Calculated properties

Ba2FeNbO6 (P4/mmm) | CHGNet 0.3.0 (machine-learned potential) | average volume per atom: 14.0 Å³/atom
Pd4GeSi3 (R3) | DFT (LDA) (remark: doubtful: it includes the strain energy of another functional's geometry) | formation energy: -0.40 eV atom⁻¹
ZrSnSe4 (C2/m) | r2SCAN+D3(BJ) | minimum distance from Se to its nearest neighbors: 2.685 Å | d_max from Se to its first coordination shell: 2.762 Å
ZnTiBi2 (P3m1), +2.4% biaxial strain in the (0001) plane | PET-OMAD-S (machine-learned potential) | average volume per atom: 27.5 Å³/atom
MnZnTe2 (R-3m) | DFT (PBEsol) (remark: doubtful) | unit-cell parameter c: 20.24 Å
Sc3InN4 (C2/m) | GLLB-SC | calculated minimum direct band gap: 2.862 eV
Zn2SSe (P-4m2) | DFT (PBE) | relative energy vs. the P3m1 polymorph: -5.93 meV per atom
CaSnO2S (P4/mmm) | DFT (PBE) | Voigt–Reuss–Hill shear modulus: 55.85 GPa | aggregate Young's modulus Y (VRH): 140.5 GPa | c11: 250.5 GPa | c12: 66.11 GPa | c13: 37.10 GPa | c33: 135.6 GPa
BaHf3O6 (P4/mmm) | DFT (PBEsol) | average volume per atom: 13.5 Å³/atom
Ca2NbSnO6 (I4/m), at 2.5 GPa | DFT (PBEsol) | D(E) averaged from about 0.2 eV below to about 0.2 eV above EF: 0.650 states/eV per atom
TaVO5 (Pmn21), +0.8% biaxial strain in the (010) plane | DFT (PBE) | lowest Γ-point phonon frequency excluding acoustic modes (imaginary reported as negative): 36.10 cm-1
Ge4Si (Imma) | DFT (PBEsol) | d_max from Si to its first coordination shell: 2.413 Å
In5Cl9 (R-3c), at 3 GPa | revTPSS | electron effective mass m*: 0.53 m_0
alpha-V2O5, +1% biaxial strain in the (100) plane | DFT (PBE) | average volume per atom: 13.5 Å³/atom [observed: unstrained V2O5 (Pmmn): volume = 12.65 Å³/atom (diffraction)]
hexagonal GeSb4Te7 (P-3m1), +1% biaxial strain in the (0001) plane | rVV10 | strain energy: 1.332 meV per atom | mean biaxial stress (tension positive): 0.644 GPa
In2BSb3 (Imm2) | PET-OMat-S (machine-learned potential) (remark: without LO-TO splitting) | highest optical phonon frequency at Γ: 511 cm-1
delta2-MoN, +2.25% uniaxial strain along [0001], other dimensions held | DFT (PBE) | D(E) averaged from about 0.2 eV below to about 0.2 eV above EF: 0.521 states/eV per atom | average electron speed at the Fermi level: 6.580 10⁵ m/s | axial stress under uniaxial loading (tensile positive): 16.44 GPa
InAlPSb (R3m) | DFT (PBEsol) | lattice constant a: 4.213 Å | unit-cell parameter c: 21.08 Å | density: 4.527 g/cm3 | ⟨dNN⟩: 2.555 Å | minimum distance from In to its nearest neighbors: 2.546 Å | d_max from In to its first coordination shell: 2.718 Å
CsSrI3 (Pm-3m) | PET-OMat-S (machine-learned potential) (remark: without LO-TO splitting) | highest optical phonon frequency at Γ: 129 cm-1
ScTaO4 (Cmmm) | WC | orientationally averaged effective hole mass (harmonic average): 2.015 m_0
WMoRu6 (P-6m2), +2% biaxial strain in the (0001) plane | DFT (PBEsol) | D(E) averaged from about 0.2 eV below to about 0.2 eV above EF: 1.048 states/eV per atom | strain energy: 20.94 meV per atom | mean biaxial stress (tension positive): 11.66 GPa
AlB2P2Sb (P3m1) | DFT (PBEsol) (remark: doubtful: the gap is so narrow that the bands may be inverted) | orientationally averaged effective hole mass (harmonic average): 0.284 m_0
La4Y2O9 (R3) | DFT (r2SCAN) | electron effective mass m*: 1.14 m_0
Na2TaNbO6 (R-3) | DFT (PBEsol) (remark: doubtful) | electron effective mass m*: 0.46 m_0
In2NP (Pmc21) | r2SCAN+rVV10 | average volume per atom: 20.0 Å³/atom
CrVAs2Cl2 (P-6m2), +1% uniaxial strain along [11-20] | rev-vdW-DF2 | spin polarization P close to the Fermi level: 27.29 % | axial stress under uniaxial loading (tensile positive): 1.004 GPa
Pb2CGe (R3m) | PBE+D3 (remark: doubtful) | average electron speed at the Fermi level: 8.209 10⁵ m/s
Ba2ScGaO4F2 (I4/mmm) | mBJ (remark: doubtful) | electron effective mass m*: 3.90 m_0
LaNi2Ge2 (I4/mmm) | DFT (PBEsol) | density: 7.900 g/cm3 | ⟨dNN⟩: 2.533 Å | lattice constant a: 4.157 Å | unit-cell parameter c: 9.769 Å | average distance from the La site to its 16 nearest neighbors: 3.213 Å [observed: a = 4.187, c = 9.918 Å (CeAl2Ga2 type)]
Pb3CdS4 (Pmmm), -1% biaxial strain in the (001) plane | DFT (r2SCAN) | average volume per atom: 24.8 Å³/atom
Fe2CoCu (P4/mmm) | DFT (PBEsol) | magnetic moment: 1.65 μB/atom
Sc2InN3 (P-3m1) | PET-MAD-S 1.6 (machine-learned potential) | average volume per atom: 11.7 Å³/atom